First-principles data

Compound; Space group; Method; V/N [Å³ per atom]; experiment
FeGa3; P4_2/mnm, no. 136; LAK; 16.2; volume 16.12 Å³/atom (diffraction)
AgCd2GaS4; Pmn2_1, no. 31; revTPSS; 23.7; volume 23.30 Å³/atom (293 K, diffraction)